Simulation summary

With HSE06, we obtain for the (11-20) surface plane of C1 S1 Sc1 Y1 [R3m] (slab thickness = 3.6 Å) an ionization potential of 3.94 eV.

Calculations on I1 N1 U1 [P4/nmm] with LDA+U yield a magnetic moment per atom of 0.67 Bohr magnetons per atom.

With r²SCAN+rVV10, we obtain for a neutral Ni-on-Hf antisite in Hf3Rh3Ni2B [P-62m] (27-atom cell) a density of states N(E) averaged over approximately E_F ± 0.4 eV of 0.459 states/eV per atom.

Calculations on the (001) surface plane of Al5 Se8 [F-43m] (slab thickness = 10.4 Å) with LDA yield a workfunction of 5.67 eV.

With rev-vdW-DF2, we obtain for magnesium tungstate [C2/c] a volume of 12.1 Å^3/atom. Experiment gives MgWO4 (P2/c) a volume of 11.00 Å³/atom (diffraction).

Calculations on substitutional Na on the Ti site in L12 TiPd3 (doped with 11.1% sodium) with r2SCAN (remark: doubtful: the average over energy may be far from the value at the Fermi level itself, and can even change the other way) yield a density of states N(E) averaged over approximately E_F ± 0.4 eV of 0.364 states/eV per atom.

Calculations on substitutional Cd on the Zn site in sphalerite zinc telluride (doped with 3.7% cadmium) with HSE06 yield a calculated largest E_g near the Fermi energy of 2.113 eV and a calculated E_LUMO − E_HOMO of 2.113 eV. Experimentally, undoped ZnTe (zincblende, F-43m) has a band gap of 2.28 eV (300 K).

Calculations on the (100) surface of FeIr2Pt [I-4m2] (7.6 Å film) with PBEsol yield a density of states N(E) averaged over approximately E_F ± 0.2 eV of 1.142 states/eV per atom, a spin polarization near E_F of -14.31 % and a largest single-site spin moment (m_max) of 3.046 μB.

Calculations on the (10-10) surface plane of Co1 Fe4 [P-3m1] (slab thickness = 6.3 Å) with HSE06 yield a calculated band gap E_g of 0.00 eV.

With r²SCAN+rVV10, we obtain for Au1 Ni1 Pt3 Sc1 [R3m] a calculated band gap E_g of 0.00 eV.

Calculations on the (110) surface of Y4ScAg5 [P4/mmm] (9.9 Å film) with PET-OMAD-S (machine-learned potential) yield a surface energy per unit area of 0.98 J m-2.

Calculations on a two-dimensional structure of Gd1 I1 S1 [Pmmn] (1-layer) with HSE06+D3(BJ) yield an electron effective mass of 0.53 mₑ.